DFT results

FeCoSi (Pnma, #62) by PBEsol+DMFT => largest long-lived d-shell local moment in the paramagnetic state 1.098 μB, instantaneous d-shell moment (maximum over sites) 1.979 μB, quasiparticle mass enhancement 2.158
Ru2CoNi2Al3 (R3m) by DFT (PBEsol) => V/N 12 Å^3/atom
CsKNbVN4 (F-43m, #216), 1:1 superlattice by SevenNet-0 (machine-learned potential) => V/N 20 Å^3/atom
BaSe2Te (P-421m, #113) by r2SCAN meta-GGA => V/N 30 Å^3/atom
MgZr2 (R-3m) by HSE03 => calculated electronic band gap 0.0 eV
Zr2Fe3W (R-3m) by r2SCAN+rVV10 => V/N 16 Å^3/atom
chalcopyrite AgAlS2 (I-42d) by PET-OMAD-S+D3(BJ) (machine-learned potential) => V/N 20 Å^3/atom [experimental value: volume 20.80 Å³/atom (diffraction)]
Al2NbVO8 (F-43m, #216), 1:1 superlattice by DFT (PBEsol) => orientationally averaged effective hole mass (harmonic average) 1.552 mₑ
TaFe2Pt (P4/mmm, #123) by r2SCAN meta-GGA (remark: doubtful: it includes the strain energy of another functional's geometry) => heat of formation -0.2 eV/atom
zircon-type HfSiO4 by HSE06 hybrid DFT => calculated electronic band gap 7.2 eV [experimental value: HfSiO4 (amorphous): band gap 6.0 eV]
ordered Sc3Hf0.5Zr0.5 (P-1, #2), 2:2 superlattice by DFT (PBEsol) => calculated electronic band gap 0.0 eV
VCrN (P-31m, #162), 2:2 superlattice by HSE06 hybrid DFT => V/N 10 Å^3/atom
ScInTe2 (R3m) by PET-OMat-S (machine-learned potential) => bulk modulus 31 GPa
FeCo2Ir2ZnGa2 (P4mm, #99), 1:1 superlattice by SevenNet-l3i5 (machine-learned potential) => V/N 13 Å^3/atom
ordered Hf0.5Ti0.5GeO4 (I-4, #82), 1:1 superlattice by TASK (remark: doubtful) => orientationally averaged effective hole mass (harmonic average) 1.676 mₑ
Pd2AgZn (P4/mmm, #123) by r2SCAN meta-GGA => V/N 15 Å^3/atom
NbVReMoB4 (Cm, #8), 1:1 superlattice by DFT (PBEsol) => electronic DOS in a window of about ±0.4 eV centered on the Fermi energy 0.436 states/eV per atom
ordered RhAl0.5Ga0.5 (Fm-3m, #225), 1:1 superlattice by PET-MAD-S 1.6 (machine-learned potential) => shear modulus (VRH average) 88.20 GPa, polycrystalline Young's modulus (Hill) 227.8 GPa, isotropic Poisson ratio (VRH) 0.291, polycrystalline P-wave velocity 5.638 km s⁻¹, transverse sound velocity v_t of the polycrystalline aggregate 3.059 km s⁻¹, θ_D from the mean sound velocity 428.6 K
Fe2PtPdSiGe (P4mm, #99), 1:1 superlattice by WC => heat of formation -0.4 eV/atom
VMoGe4 (Cmme, #67), 2:2 superlattice by DFT (PBEsol) => V/N 15 Å^3/atom
CaYSe2 (P4/mmm, #123) by DFT-LDA => electronic DOS in a window of about ±0.4 eV centered on the Fermi energy 0.328 states/eV per atom
ZnCdTaN3 (Cm, #8), 1:1 superlattice by r2SCAN meta-GGA => V/N 14 Å^3/atom
ordered CsSn0.5Ge0.5ClBr2 (Cm, #8), 2:2 superlattice by TM (remark: doubtful: it includes the strain energy of another functional's geometry) => heat of formation -1.4 eV/atom
K6OS2 (P-3m1, #164) by r2SCAN meta-GGA => average electron effective mass 0.38 mₑ